Computed values

1. (100) InGa2Al2P5 surface in I-4m2, no. 119, 7.8 Å film: PET-OMAD-S (machine-learned potential) surface energy 0.88 J/m²
2. TbTiSi in P4/nmm, no. 129: r²SCAN density of states within about 0.2 eV of the Fermi level 0.806 states/eV per atom, spin polarisation near the Fermi level -12.97 %, largest spin moment on one atom 6.029 μB; vs experimental value: ordered moment 8.5 μB (for Tb, give or take 0.3, at 2 K, by neutron diffraction, on a powder)
3. Cr2Mn, slab model of the (0001) surface, about 12 Å thick ({111} on the underlying cubic axes), with Mo for the outermost Cr: PBEsol+DMFT theoretical band gap 0.00 eV
4. Ta6Mo in I4/mmm, no. 139, substitutional vanadium on the Ta site (site 2 of 3), 1 in 30: r²SCAN substitution energy 0.16 eV
5. CoPt in P4/nmm, no. 129: r²SCAN volume 13.2 Å³ per atom; vs experimental value: CoPt (P4/mmm): volume 13.34 Å³/atom (diffraction)
6. Mn2Co3CuNi2 in Fmmm, no. 69: PET-OMat-S (machine-learned potential) volume 11.4 Å³ per atom
7. Sc2NiGa, slab model of the (110) surface, about 9 Å thick (on the ordered crystal's own axes), with Co for the outermost Ni: PBEsol work function 3.77 eV
8. (001) InP surface in P42/mnm, no. 136, 6.2 Å film: PBEsol electron affinity 4.63 eV; vs experimental value: InP (zincblende, F-43m): electron affinity 4.38 eV
9. Rb2ThPbS4 in P2/m, no. 10, neutral V(Th), 32-atom cell: r²SCAN mean outward shift of the defect site's first shell of neighbours 0.400 Å, largest shift of a host atom 0.731 Å
10. LaCoPdP2 in P4/nmm, (110) surface, 4.1 Å film: TM (remark: doubtful: it includes the strain energy of another functional's geometry) surface energy 1.45 J/m²
11. CsB3H8 in Cmcm, no. 63, neutral V(B) (5-fold site), 72-atom cell: PBEsol largest shift of a host atom 2.125 Å
12. Sc2AsPO6 in R3m, no. 160: SOGGA11 theoretical band gap 2.97 eV